{"compound": "HfSn2F8", "space_group": "C2/m", "method": "r²SCAN+rVV10", "computed least direct gap [eV]": 4.64}
{"compound": "orthorhombic Gd₂TiO₅", "method": "HSE06 hybrid DFT", "computed least direct gap [eV]": 5.25}
{"compound": "GeSe2", "space_group": "P42/nmc", "method": "HSE06+D3", "computed least direct gap [eV]": 1.25, "computed band gap with spin-orbit coupling [eV]": 1.12, "density [g/cm³]": 5.21, "energy above competing phases [meV/atom]": 20, "experimental value": "GeSe2 (P21/c): band gap 2.74 eV (at an unstated temperature); GeSe2 (amorphous): optical gap 2.2 eV (optical absorption), density 4.22 g/cm³"}
{"compound": "defect chalcopyrite cadmium thiogallate", "space_group": "I-4, No. 82", "method": "HSE06 hybrid DFT", "computed least direct gap [eV]": 3.31, "computed band gap with spin-orbit coupling [eV]": 3.28, "experimental value": "smallest direct gap 3.44 eV (optical absorption), band gap 3.44 eV (defect chalcopyrite, 298 K)"}
{"compound": "CsVWO₆", "space_group": "Imma, No. 74", "method": "HSE06 hybrid DFT", "computed least direct gap [eV]": 3.05, "computed band gap with spin-orbit coupling [eV]": 2.85}
{"compound": "Ag₁₆Cd₇RuSi₈O₃₂", "space_group": "P1, No. 1", "method": "HSE06 hybrid DFT", "computed least direct gap [eV]": 1.19}
{"compound": "ZnMnSi₂O₆", "space_group": "P2₁/c, No. 14", "method": "r²SCAN+U", "computed least direct gap [eV]": 3.38}
{"compound": "GdTa₃O₉", "space_group": "P2₁/m, No. 11", "method": "HSE06 hybrid DFT", "computed least direct gap [eV]": 5.07, "computed band gap with spin-orbit coupling [eV]": 4.88}
{"compound": "Ag₂HgSnTeSe₃", "space_group": "Cm, No. 8", "method": "HSE06+D3", "computed least direct gap [eV]": 0.36, "computed band gap with spin-orbit coupling [eV]": 0.29, "density [g/cm³]": 6.65, "energy above competing phases [meV/atom]": 45}
{"compound": "Cs₂GeTe₄", "space_group": "Pnma, No. 62", "method": "HSE06 hybrid DFT", "computed least direct gap [eV]": 1.03}
{"compound": "Hg₂Cd₂ZnTe₅", "space_group": "I-4m2, No. 119", "method": "r²SCANh", "computed least direct gap [eV]": 0.90, "density [g/cm³]": 6.54, "energy above competing phases [meV/atom]": 10}
{"compound": "BaSrLaBiO₆", "space_group": "Pc, No. 7", "method": "HSE06 hybrid DFT", "computed least direct gap [eV]": 3.94, "computed band gap with spin-orbit coupling [eV]": 3.63, "density [g/cm³]": 6.80, "energy above competing phases [meV/atom]": 7}